In5AlN3As3 (P3m1)
functional: PET-OMat-S (machine-learned potential)
mean atomic volume: 21.3 Å3/atom

Mo₈Cr (#139)
functional: r2SCAN+rVV10
mean atomic volume: 15.1 Å3/atom

rutile TaO2 (P42/mnm), -1.2% biaxial strain in the (110) plane
functional: DFT-PBEsol
mean atomic volume: 11.5 Å3/atom
experiment: unstrained TaO2 (I41/a): volume = 11.31 Å³/atom (diffraction)

Pb₄GeS₅ (#79)
functional: r2SCAN+rVV10
mean atomic volume: 25.1 Å3/atom

CN (Pnnm)
functional: PET-OMAD-S+D3(BJ) (machine-learned potential)
mean atomic volume: 6.1 Å3/atom

SO₂ (#41), at 0.5 GPa
functional: HSE06+D3
mean atomic volume: 17.9 Å3/atom
experiment: SO2 (Aea2) at ambient pressure: volume = 18.45 Å³/atom (143 K, diffraction)

H2CdF4 (C2/m), at 7.5 GPa
functional: DFT-PBEsol
mean atomic volume: 9.2 Å3/atom

RuCu₂Pt₂Pd₄ (#44)
functional: PET-OMat-S (machine-learned potential)
mean atomic volume: 14.5 Å3/atom

Sr₂SnS₃ (#12)
functional: DFT-r2SCAN
mean atomic volume: 26.9 Å3/atom

TiNb3Ga4 (Pmm2), +1% biaxial strain in the (001) plane
functional: DFT-PBEsol
mean atomic volume: 16.3 Å3/atom

MgScAu₄Zn₂ (#166), R3̄m ordering, 50% unlike pairs
functional: DFT-PBEsol
mean atomic volume: 16.7 Å3/atom

Mg₇CuO₈ (#123)
functional: DFT-HSE06
mean atomic volume: 9.3 Å3/atom